Q: What does DFT (r2SCAN) give for SnSiC$_2$ (P6$_3$mc) (remark: without LO-TO splitting)?
A: The maximum zone-center phonon frequency (no LO-TO splitting) is 895 cm^-1.

Q: What does PBE+D3(BJ) give for a two-dimensional structure of Sb$_2$Te$_3$ (biaxially strained in plane by -3%)?
A: The computed band gap is 0.84 eV.

Task: estimate the DFT-PBE result for SnGePb8 (R3m).
Answer: atomic volume 41.1 Å3/atom

Task: estimate the DFT-PBE result for Zn4S3Se (P3m1).
Answer: m$_h$* (harmonic average over directions) 0.388 m₀

Q: What does SevenNet-l3i5 (machine-learned potential) give for matlockite (PbFCl)?
A: The Voigt–Reuss–Hill shear modulus is 15.04 GPa, the VRH-averaged elastic modulus E is 40.10 GPa, the C$_{11}$ is 68.95 GPa, the C$_{12}$ is 31.10 GPa, the C$_{13}$ is 31.42 GPa and the C$_{33}$ is 44.26 GPa.

Q: What does DFT-PBEsol give for RuCo$_2$Cu (Imm2) (-3% uniaxial deformation along [010])?
A: The magnetic moment per atom is 0.69 μ_B/atom.

Task: estimate the DFT-PBE result for wurtzite MgTe (P6$_3$mc).
Answer: m$_h$* (harmonic average over directions) 0.457 m₀

Q: What does SevenNet-0 (machine-learned potential) give for Hf$_4$CN$_2$ (Cmme) (-0.8% biaxial strain parallel to (001))?
A: The atomic volume is 13.7 Å3/atom.

Q: What does revTPSS give for VSiO4 (I41md) (remark: doubtful: it includes the strain energy of another functional's geometry)?
A: The formation energy per atom is -2.50 eV/atom.

Q: What does PET-OMat-S (machine-learned potential) give for In5Al2P4As3 (R3m)?
A: The Voigt–Reuss–Hill shear modulus is 30.75 GPa, the VRH-averaged elastic modulus E is 78.48 GPa, the C$_{11}$ is 103.6 GPa, the C$_{12}$ is 37.24 GPa, the C$_{13}$ is 32.01 GPa and the C$_{33}$ is 116.4 GPa.

Q: What does DFT-PBE give for CdZnGeO$_4$ (Pmc2$_1$) (P = 4 GPa)?
A: The a is 2.984 Å, the b-axis lattice constant is 5.299 Å, the length of lattice vector c is 9.602 Å, the mass density is 6.878 g cm⁻³, the mean nearest-neighbour distance is 1.992 Å and the ⟨d⟩ from the Ge site to its 6 NNs is 1.946 Å.

Task: estimate the DFT-PBE result for wurtzite InSb (P6$_3$mc) (-1% biaxial strain parallel to (11$\bar{2}$0)).
Answer: min. optical phonon freq. at Γ (imag. as negative) 27.77 cm^-1

Task: estimate the DFT (LDA) result for LaB$_{12}$Pb (P4/mmm).
Answer: near-Fermi-level density of states (DOS, window half-width ≈ 0.4 eV) 0.095 states/eV per atom

Task: estimate the DFT-PBEsol result for half-Heusler HfPtGe (remark: without LO-TO splitting).
Answer: maximum zone-center phonon frequency (no LO-TO splitting) 184 cm^-1

Task: estimate the PET-MAD-S 1.6 (machine-learned potential) result for TiGeC$_2$ (P6$_3$mc) (remark: without LO-TO splitting).
Answer: maximum zone-center phonon frequency (no LO-TO splitting) 723 cm^-1

Task: estimate the DFT-PBEsol result for Zr$_2$FePt$_3$ (R$\bar{3}$m) (remark: doubtful).
Answer: atomic volume 16.1 Å3/atom

Task: estimate the DFT (r2SCAN) result for cubic CaNbO$_3$ (remark: without LO-TO splitting).
Answer: maximum zone-center phonon frequency (no LO-TO splitting) 655 cm^-1

Task: estimate the DFT-PBE result for CuAu-ordered Ga$_2$PAs (+1% [001] uniaxial strain, lateral dimensions fixed).
Answer: elastic strain energy 0.733 meV/atom and uniaxial stress (+ tensile, − compressive) 1.108 GPa

Q: What does WC give for Nb$_3$W$_3$Al$_2$ (Pmm2)?
A: The computed band gap is 0.00 eV.

Q: What does optB86b-vdW give for LaScTiBiO$_6$ (Pm) (remark: doubtful)?
A: The near-Fermi-level density of states (DOS, window half-width ≈ 0.2 eV) is 0.041 states/eV per atom.

Q: What does DFT-PBE give for InAlAsSb (Pmm2) (-1.5% biaxial strain parallel to (100))?
A: The elastic strain energy is 4.648 meV/atom and the mean in-plane stress σ$_∥$ (positive = tensile) is -1.556 GPa.

Task: estimate the DFT-PBE result for LiIrAl2 (Fm-3m) (on the lattice of LiIrGa2).
Answer: mean nearest-neighbour distance 2.642 Å and ⟨d⟩ from the Al site to its 8 NNs 2.642 Å

Task: estimate the PBE+D3(BJ) result for CaF$_2$ (Fm$\bar{3}$m).
Answer: atomic volume 13.6 Å3/atom
Measurements on it find a volume of 13.59 Å³/atom (diffraction).

Task: estimate the PET-OMat-S (machine-learned potential) result for a sheet of InGaSe2 (+1.6% uniaxial strain in its plane, at right angles to a shortest lattice vector, other dimensions held).
Answer: elastic strain energy 1.468 meV/atom and 2D uniaxial stress σ (positive in tension) 0.850 N/m